crystal	symmetry	system	functional	remark	result	measured
FePt2Cd	I4/mmm	-	r2SCAN	-	ρ_calc 14.94 g/cm3; decomposition energy (negative if stable) 80 meV/atom; cohesive energy per atom 4.57 eV per atom; density of states at the Fermi energy 0.21 per eV per atom	-
aluminate sodalite Sr4Al6WO16	I-43m	-	r2SCAN	-	B0 86 GPa	-
WMoO6	R3m	-	HSE06	-	total magnetic moment per atom 0.0 Bohr magnetons per atom	-
tetragonal Hf3Al	I4/mmm	-	r2SCAN	-	total magnetic moment per atom 0.0 Bohr magnetons per atom	-
monoclinic HgBe2Te3	Cc	-	DD-r²SCANH with spin-orbit coupling	-	DD-r2SCANH minimum direct gap minus fundamental gap 0.21 eV	-
triclinic TiGe2NbO6	P1	-	r2SCAN	-	ρ_calc 4.22 g/cm3; decomposition energy (negative if stable) 158 meV/atom; cohesive energy per atom 5.85 eV per atom	-
hexagonal La6PdGa2	P-62m	-	r2SCAN	-	B0 49 GPa	-
orthorhombic ordered Mg0.75Cd0.25Se	Pmn21	-	HSE06+D3	-	theoretical bandgap 3.3 eV	-
orthorhombic Ga2MoO6	Pbcn	-	r2SCAN	-	theoretical direct band gap 2.16 eV; theoretical electronic band gap Eg with SOC included 2.12 eV	-
orthorhombic PbPtCl4	Cmc21	(010) facet	r2SCAN	-	ionization potential (IP) 6.6 eV	-
orthorhombic Zn3Ti2O7	Cmc21	-	r2SCAN	-	theoretical bandgap 3.0 eV	-
orthorhombic YFeAl2	Cmcm	-	r2SCAN	-	site magnetic moment (max.) 2.36 Bohr magnetons; magnetisation μ0M 0.33 T; absolute spin polarisation at the Fermi level 38 %; energy by which FM order is favored over the best competing order 10 meV per magnetic atom	-
Cs4HfSeS3	P-43n	-	HSE06	-	theoretical bandgap 4.0 eV	-
K4Mo2O6S2·3H2O	C2/c	-	GW (G0W0 from r²SCAN)	-	theoretical bandgap 6.0 eV	-
monoclinic B2SO6	P21/c	-	r²SCAN+rVV10	-	formation energy -2.0 eV per atom	-
orthorhombic Co3B	Pnma	(111) facet	r2SCAN	-	surface energy 2.7 J/m^2	-
tetragonal ZrCo4Si2	P42/mnm	-	r2SCAN	-	total magnetic moment per atom 0.8 Bohr magnetons per atom	-
monoclinic Li3In5O9	Cm	Va(O)	the study of a defect (r²SCAN, against HSE06's band edges)	-	O vacancy formation energy under O-poor conditions with the Fermi level at mid-gap -0.89 eV	-
Li5Zn2GaN4	I-4	(213) surface	r2SCAN	-	surface energy 1.3 J/m^2	-
MgAuScO3	P21/m	-	the study of doping limits (r²SCAN, against HSE06's band edges)	-	n-type doping limit below the conduction band minimum 3.28 eV; p-type doping limit relative to the valence band maximum -0.81 eV	-
orthorhombic BeSiN2	-	-	HSE06	-	theoretical bandgap 6.5 eV	-
NiSc2TiO6	R3	-	r²SCAN+U	the magnetic order is undecided	total magnetic moment per atom 0.2 Bohr magnetons per atom	-
orthorhombic Cu(NO3)2	Pmc21	-	r²SCAN+U+rVV10	-	total magnetic moment per atom 0.0 Bohr magnetons per atom	-
Cu3GaAl8O15	Cm	-	r2SCAN	-	ρ_calc 4.52 g/cm3	-
orthorhombic Ba3SiO	Pnma	-	Slack's formula on r²SCAN+rVV10's elastic constants	-	lattice thermal conductivity at 300 K from the Slack model 1.9 W m⁻¹ K⁻¹	thermal conductivity 1 W/(m K) (polycrystal, 87% dense, 300 K, less the electrons' part, laser flash)
tetragonal Nb2MnCo5B2	P4/mbm	-	r2SCAN	-	B0 236 GPa	-
cubic VOs	Pm-3m	(111) facet	r2SCAN	-	surface energy 3.2 J/m^2	-
Os3Ge3As4	R-3m	no spin	r²SCAN+rVV10	-	mean atomic volume 17 Å³ per atom	-
cubic ordered In0.75Al0.25P	P-43m	(100) facet	the study of adsorption in HSE06+D4 (starting from r²SCAN's structures)	-	E_ads(O) from HSE06+D4 0.15 eV; E_ads(S) from HSE06+D4 0.01 eV; oxygen adsorption energy minus sulfur adsorption energy using HSE06 with the D4 dispersion correction 0.14 eV	-
hexagonal Zn3N2	P63mc	-	r2SCAN	-	ρ_calc 5.76 g/cm3; decomposition energy (negative if stable) 55 meV/atom; cohesive energy per atom 2.77 eV per atom	Zn3N2 (cubic D5_3 type, Ia-3): density 6.22 g/cm³
tetragonal BiTa6O10(AsO4)5	P-4	-	r²SCAN+rVV10	-	mean atomic volume 12 Å³ per atom	-
monoclinic ordered In0.5Ga0.5Te	P2/m	-	r²SCAN+rVV10	-	total magnetic moment per atom 0.0 Bohr magnetons per atom	-